First-principles data

Task: estimate the r2SCAN result for SnGa4S7 (Pc) (-2% biaxial strain in the (001) plane).
Answer: V/N 22.7 Å3/atom
Experimentally, unstrained SnGa4S7 (Pc) has a volume of 22.91 Å³/atom (293 K, diffraction).

Task: estimate the HSE12 result for TiAlMo<sub>5</sub> intermetallic (Fmm2) (3 GPa).
Answer: V/N 15.2 Å3/atom

Task: estimate the PBEsol result for Co<sub>2</sub>GeNb<sub>2</sub>Si (Pmc2<sub>1</sub>) (16 GPa).
Answer: V/N 12.6 Å3/atom

Q: What does PBEsol give for WMg<sub>6</sub> intermetallic (Fm-3m)?
A: The V/N is 21.6 Å3/atom.